LDA predicts that cubic UNi2Sn has a V/N of 15.8 Å³ per atom. In the lab, it shows a volume of 17.05 Å³/atom (diffraction).
HSE06 gives MnCoAl (space group I4mm) (on the lattice of MnCoGa) a density of states within about 0.2 eV of the Fermi energy of 0.226 states/eV per atom, a spin polarisation of the electronic states near the Fermi level of 12.31 % and a maximum local spin moment of 3.948 Bohr magnetons.
r²SCAN predicts that Cu4ZnHgGe2S2Se6 (space group Cm) (-1.5% biaxial strain in the (001) plane) has a longest center-to-vertex distance in the Zn coordination polyhedron of 2.516 angstrom and an out-of-plane strain ε⊥ for the (001) orientation of 1.318 %.
SevenNet-l3i5 (machine-learned potential) predicts that Co2N (space group Pbcn) has a V/N of 9.2 Å³ per atom. As measured, Co2N (Pnnm) has a volume of 9.52 Å³/atom (diffraction).
PBEsol predicts that Sr2CaB6O12 (space group R-3) (on the lattice of Ba2CaB6O12) has an energy at which optical absorption first reaches 10 per micrometre of 6.588 eV, a spectral reflectance at 589 nm of 7.156 %, a RI at 589 nm of 1.730, an imaginary refractive index (589 nm) of 0.000, a RI at 193 nm of 2.233 and an imaginary refractive index (193 nm) of 0.103.
r²SCAN predicts that Ge6SSe3Te2 (space group P3m1) (+1% biaxial strain in the (0001) plane) has a V/N of 24.7 Å³ per atom.
rev-vdW-DF2 gives FeGe4O4 (space group Ibam) a calculated VBM–CBM gap of 0.00 eV.
PBEsol gives Ir2As5O12 (space group C2/m) a V/N of 12.1 Å³ per atom.
HSE06 gives BeCd3S4 (space group I-42m) (-1% uniaxial strain along [110]) a calculated minimum direct band gap of 2.701 eV, a hole conductivity effective mass (directional harmonic mean) of 0.434 m_e, a strain energy per atom of 0.590 meV atom⁻¹ and an axial stress under uniaxial loading (tensile positive) of -0.738 GPa.
GFN1-xTB (tight binding) predicts that 4H-Ge (space group P63/mmc) (+3% shear strain between [0001] and [11-20]) has a wavenumber of the lowest-lying optical phonon at the Brillouin zone centre (negative if imaginary) of 41.33 cm-1.
PBEsol gives Ni5CuGa4 (space group P4/mmm) (-2.4% biaxial strain in the (001) plane) a density of states within about 0.2 eV of the Fermi energy of 0.473 states/eV per atom and a mean biaxial stress (tension positive) of -1.942 GPa.
N12 gives Ti3Al (space group P63/mmc) (-1% biaxial strain in the (11-20) plane) a strain energy per atom of 2.352 meV atom⁻¹ and a mean biaxial stress (tension positive) of -2.092 GPa.
GW (G₀W₀@PBE) predicts that CSe2 (space group P42/mnm) (at 0.5 GPa, started as P41212) has a calculated VBM–CBM gap of 4.05 eV.
SOGGA11 gives Sc4Pd4SnPb (space group P4/m) a calculated VBM–CBM gap of 0.00 eV.
r²SCAN gives La2OSeF2 (space group R-3m) (at 8 GPa) a hole conductivity effective mass (directional harmonic mean) of 1.242 m_e.
v2-sregTM predicts that AgNi2VS4 (space group P-42m) (+2% biaxial strain in the (001) plane) (remark: doubtful: the average over energy may be far from the value at the Fermi level itself, and can even change the other way) has a density of states within about 0.2 eV of the Fermi energy of 0.569 states/eV per atom.
LDA predicts that GeS2 (space group I-42d) (+2% biaxial strain in the (100) plane) has a strain energy per atom of 3.916 meV atom⁻¹ and a mean biaxial stress (tension positive) of 1.394 GPa.
LDA predicts that Mg8SnSi3O16 (space group Pm) (remark: doubtful: it includes the strain energy of another functional's geometry) has a heat of formation of -2.94 eV atom⁻¹.
GW (G₀W₀@r²SCAN) predicts that SrAsP2 (space group P-1) (on the lattice of BaAsP2) has a calculated VBM–CBM gap of 1.37 eV.
r²SCAN predicts that RuSi (space group Fm-3m) (remark: doubtful) has an average electron speed at the Fermi level of 3.726 10⁵ m/s.
vdW-DF2 gives Si9C7 (space group R3m) (at 1 GPa) (remark: doubtful) a density of states within about 0.4 eV of the Fermi energy of 0.219 states/eV per atom.
WC predicts that V2GaC (space group P63/mmc) (+2% biaxial strain in the (0001) plane, other dimensions held) has a calculated VBM–CBM gap of 0.00 eV.
PBEsol predicts that WNi3 (space group P4/mmm) has a V/N of 11.7 Å³ per atom.
r²SCAN gives Fe5Co2Ni (space group R3m) (+3.6% biaxial strain in the (0001) plane) a V/N of 12.1 Å³ per atom.
TASK predicts that In2Al3As4Sb (space group Imm2) (on the lattice of Ga2Al3As4Sb) has a calculated minimum direct band gap of 1.717 eV.
LDA predicts that Rb3SbSeTe3 (space group R3m) has a heat of formation of -0.69 eV atom⁻¹.
PBEsol predicts that ordered LaSi0.25Ge0.75 (space group Cm) (remark: without LO-TO splitting) has a top zone-centre optical mode of 259 cm-1.
MGGAC predicts that Pt3AlNi4 (space group Pmm2) has a calculated VBM–CBM gap of 0.00 eV.
HSE06 predicts that TiCo (space group Pm-3m) (-2.4% uniaxial strain along [111]) (remark: doubtful) has a magnetic moment of 0.46 μB/atom.
HSE06 predicts that GeO2 (space group C2/m) has a me* of 0.50 m_e.
MACE-MPA-0 (machine-learned potential) predicts that Ge7C (space group P-43m) has a wavenumber of the lowest-lying optical phonon at the Brillouin zone centre (negative if imaginary) of 84.67 cm-1.
PBEsol predicts that Mn6Bi2P (space group P-62m) (no spin) has a calculated VBM–CBM gap of 0.00 eV.